Computed values

Q: What does mBJ give for CuNaO6Ta2 (space group R3, No. 146) (at p = 2 GPa)?
A: The calculated band gap is 0.61 eV.

Q: What does HSE06@PBE give for BaBiNaO6Zr (space group F-43m, No. 216) (ε_biax = +1% in the (001) plane, all other strains zero)?
A: The calculated band gap is 2.93 eV.

Task: estimate the r2SCAN meta-GGA result for LuTiSeO6 (space group P312).
Answer: calculated band gap 0.00 eV

Task: estimate the HSE06@PBE result for In6O12W (space group R-3, No. 148).
Answer: calculated band gap 3.58 eV

Task: estimate the HSEsol result for TiZr2SiO8 (space group Cmm2).
Answer: calculated band gap 3.67 eV

Q: What does r2SCAN meta-GGA give for Si4VW2Zr (space group Pmm2, No. 25) (at p = 4 GPa)?
A: The calculated band gap is 0.00 eV.

Task: estimate the HSE06 hybrid DFT result for HNaS (space group P21/m, No. 11).
Answer: calculated band gap 4.46 eV

Task: estimate the r2SCAN meta-GGA result for Al2In4P5Sb (space group Cm, No. 8) (in the unit cell of In4Al2As5Sb).
Answer: calculated band gap 0.20 eV

Q: What does GW (G₀W₀@PBE) give for 2H-Se2W (ε_biax = +2.4% in the (0001) plane, all other strains zero) (remark: doubtful)?
A: The calculated band gap is 1.13 eV.
As measured, unstrained Se2W (P63/mmc) has a band gap of 1.2 eV (indirect).

Q: What does vdW-DF-C09 give for ScNbP2I2 (space group Pm)?
A: The calculated band gap is 0.53 eV.

Q: What does r2SCAN+rVV10 give for HfO6Pb2Zr (space group P4mm, No. 99) (in the unit cell of Pb2ZrTiO6)?
A: The calculated band gap is 2.54 eV.

Q: What does HSE06@PBE give for Br2Sn (space group Pnma, No. 62) (-1.2% biaxial strain parallel to (001))?
A: The calculated band gap is 3.04 eV.
Experiment gives unstrained Br2Sn (Pnma) a band gap of 3.4 eV (powder, 300 K, diffuse reflectance).